Simulation summary

With DFT (PBE), we obtain for pyrite-type GeO<sub>2</sub> a calculated E<sub>g</sub> of 1.2 eV. In the lab, GeO2 (rutile, P42/mnm) shows a band gap of 4.68 eV (10 K, optical absorption).
Calculations on tetragonal rutile SnO<sub>2</sub> (+0.8% biaxial strain in the (001) plane) with rigid-ion Morse (force field) yield a cell volume per atom of 12 Å^3/atom. Experimentally, unstrained SnO2 (P42/mnm) has a volume of 11.92 Å³/atom (diffraction).
With DFT (PBE), we obtain for Zn3PSb (space group Pmm2) a cell volume per atom of 22 Å^3/atom.
Calculations on B<sub>3</sub>SbN<sub>2</sub>As<sub>2</sub> (space group P3m1) with DFT (PBEsol) yield a density ρ of 5.439 g/cc, an average nearest-neighbour interatomic distance of 1.766 Å, a unit cell dimension a of 3.051 Å, a c of 12.57 Å and a ⟨d⟩ from the Sb site to its 3 NNs of 2.224 Å.
Calculations on Hf<sub>2</sub>ZrTiS<sub>8</sub> (space group P2/m) (+4.5% uniaxial strain along [010]) with PET-OMat-S+D3(BJ) (machine-learned potential) yield an energy difference ΔE with respect to the unstrained lattice of 15.80 meV/atom and a tension-positive uniaxial stress of 5.302 GPa.
Calculations on TaNb2VO10 (space group Amm2) with DFT (PBE) (remark: without LO-TO splitting) yield a highest optical phonon frequency at Γ of 959 1/cm.
Calculations on Mn<sub>21</sub>B<sub>6</sub>Pb<sub>2</sub> (space group Fm-3m) with DFT (PBE) yield a formation enthalpy of 0.0 eV/atom.
Calculations on InAl<sub>5</sub>Sb<sub>2</sub>As<sub>4</sub> (space group Pmm2) with DFT (PBE) yield a calculated smallest valence-to-conduction band gap at the same k-point of 0.670 eV.